Cs<sub>3</sub>TlF<sub>6</sub> (#225) | HSE06 | calculated band-gap energy 5.56 eV
K2Sn2O3 (I213) | HSE06 | calculated band-gap energy 1.85 eV
PbSiN<sub>2</sub> (#33) | DD-r²SCANH with spin-orbit coupling | calculated band-gap energy 2.11 eV
Gd<sub>6</sub>N<sub>3</sub>Cl<sub>4</sub>F<sub>5</sub> (#115) | r2SCAN | calculated band-gap energy 2.37 eV
Ba<sub>2</sub>(SO<sub>3</sub>)(SO<sub>4</sub>) (#11) | r²SCANh | calculated band-gap energy 6.32 eV
CsRbFe<sub>4</sub>O<sub>8</sub> (#146) | r2SCAN | calculated band-gap energy 0.00 eV
chalcopyrite Ga<sub>2</sub>AsP | HSE06 | calculated band-gap energy 2.06 eV [observed: Ga2AsP (alloy, F-43m): band gap 2.0 eV (300 K)]
Li<sub>2</sub>ZnSiS<sub>4</sub> (#7) | HSE06 | calculated band-gap energy 4.70 eV [observed: Li2ZnSiS4 (orthorhombic): band gap 3.9 eV]
SrSnN<sub>2</sub> (#122) | HSE06 | calculated band-gap energy 2.18 eV
Cs2NaSbCl6 double perovskite (Fm-3m) | HSE06 | calculated band-gap energy 3.88 eV
hexagonal LiSrPO4 (P63) | GW (G0W0@r²SCAN) | calculated band-gap energy 7.52 eV
thallium difluorophosphate (TlPO<sub>2</sub>F<sub>2</sub>) (#11) | HSE06 | calculated band-gap energy 5.66 eV
LuAuTe2 (C2/m) | HSE06 | calculated band-gap energy 1.37 eV
TlBS<sub>3</sub> (#14) | r²SCAN+rVV10 | calculated band-gap energy 1.87 eV
LiSmSe₂ (I4₁/amd, #141) | HSE06 (remark: 4f levels left out) | calculated band-gap energy 2.28 eV
LaIr<sub>2</sub>P<sub>2</sub> (#129) | r2SCAN | calculated band-gap energy 0.00 eV